{"compound": "AlZnBS₄", "space_group": "I4̄, #82", "method": "DFT (r2SCAN)", "ρ_calc [g/cm^3]": 2.93, "energy above the lowest-energy combination of other phases [meV/atom]": 28, "cohesive energy [eV per atom]": 4.19}
{"compound": "RuMo₂B₂", "space_group": "Pnnm, #58", "method": "DFT (r2SCAN)", "spin polarization P of the electric current (P < 0 for minority spin) [%]": 0.00, "minimum plasma frequency over all directions [eV]": 2.86, "largest principal value of the plasma frequency tensor [eV]": 4.08, "ρλ product [10⁻¹⁶ Ω m²]": 12.4, "minimum ρλ over the transport axes [10⁻¹⁶ Ω m²]": 8.9, "worst-axis ρλ product [10⁻¹⁶ Ω m²]": 20.9}
{"compound": "Au₇Ag₆", "space_group": "R3̄m, #166", "method": "Meep, on r2SCAN", "WGP ER (λ = 193 nm) [dB]": 10.0, "wire-grid transmission for the passed polarisation at 193 nm [%]": 24}
{"compound": "Sn₂La₂O₇ pyrochlore", "method": "r2SCAN with independent particles and HSE06's gap, at long wavelengths", "zero-frequency birefringence at the independent-particle level": 0.000, "zero-frequency IPA refractive index n(0)": 1.98}
{"compound": "chalcopyrite AlAgTe₂", "method": "DFT (r2SCAN)", "r2SCAN electronic dielectric constant": 7.61}
{"compound": "YLa₃O₆", "space_group": "R3̄, #148", "system": "gap: HSE06, wavelength: 589, thickness: 500", "method": "DFT (r2SCAN)", "calculated EP at the smallest direct gap [eV]": 0.04}
{"compound": "MoCo3", "space_group": "P-6m2", "experiment": "MoCo3 (P63/mmc): formation enthalpy -21.2 kJ/mol (298 K, solid-electrolyte emf data)", "method": "DFT (r2SCAN)", "E_f [eV per atom]": 0.3}
{"compound": "Ti₃CO₂(103) surface", "space_group": "Fddd, #70", "method": "DFT (r2SCAN)", "WF [eV]": 2.5}
{"compound": "Tl₄Si₅O₁₂", "space_group": "C2/c, #15", "method": "Meep, on r2SCAN with the gap of HSE06", "flat-lens zone efficiency at λ = 365 nm [%]": 51.7}
{"compound": "sinoite (Si₂ON₂)", "method": "BSE on r2SCAN", "N K-edge linear dichroism [Mb]": 2.91, "E_CBM − E_peak for the first N K-edge XANES peak (BSE) [eV]": 0.0}
{"compound": "Ta₃TiB₈", "space_group": "P6/mmm, #191", "method": "DFT (r2SCAN)", "V/N [Å^3/atom]": 9}
{"compound": "AgPS₃", "space_group": "C2/m, #12", "method": "r2SCAN+rVV10", "shear modulus [GPa]": 11, "E-modulus [GPa]": 28}
{"compound": "TaSbO₅(112̄) surface", "space_group": "C2/c, #15", "method": "r2SCAN+rVV10", "surface energy σ [J/m^2]": 1.2}
{"compound": "NaSc3Se4", "space_group": "P63/mmc", "method": "Meep, on r2SCAN", "WGP ER (λ = 365 nm) [dB]": 13.3, "wire-grid transmission for the passed polarisation at 365 nm [%]": 74}
{"compound": "CuBC₄N₄", "space_group": "P4̄3m, #215", "method": "r2SCAN, static, by perturbation theory", "largest static nonlinear optical coefficient d for parallel polarisations [pm/V]": 23.61, "static powder d_eff [pm/V]": 17.284}
{"compound": "Ti₄O₅", "space_group": "I4/m, #87", "method": "r2SCAN+U", "ρ_calc [g/cm^3]": 4.74, "energy above the lowest-energy combination of other phases [meV/atom]": 10}
{"compound": "Al₇Mg", "space_group": "Fm3̄m, #225", "method": "DFT (r2SCAN)", "ρ_calc [g/cm^3]": 2.67, "energy above the lowest-energy combination of other phases [meV/atom]": 20, "cohesive energy [eV per atom]": 3.34, "electronic DOS g(EF) [per eV per atom]": 0.30}
{"compound": "W₃Si₄", "space_group": "I4/mmm, #139", "method": "DFT (r2SCAN)", "magnetization M [μB per atom]": 0.0}
{"compound": "BaBiO₄B", "space_group": "Pnma, #62", "method": "BSE on r2SCAN", "O K-edge linear dichroism [Mb]": 1.92, "E_CBM − E_peak for the first O K-edge XANES peak (BSE) [eV]": 1.6}
{"compound": "TiP-type HfAs", "space_group": "P63/mmc", "method": "DFT (r2SCAN)", "shear modulus [GPa]": 72, "E-modulus [GPa]": 184}
{"compound": "GaIn₃N₄", "space_group": "Cm, #8", "method": "G0W0 with spin-orbit coupling", "calculated band gap Eg [eV]": 0.9}
{"compound": "FeRb₂F₄", "space_group": "I4/mmm, #139", "method": "HSE06 with independent particles, at long wavelengths", "long-wavelength birefringence in the independent-particle approximation with HSE06 bands": 0.000, "independent-particle refractive index n(λ → ∞) from the HSE06 band structure": 1.46}
{"compound": "Ca₁₀P₆O₂₄S", "space_group": "P3̄, #147", "method": "TASK", "calculated Eg,dir^TASK − Eg,fund^TASK [eV]": 0.00}
{"compound": "Ca6TiO8", "space_group": "Fm-3m", "method": "DD-r2SCANH", "calculated band gap Eg [eV]": 6.5}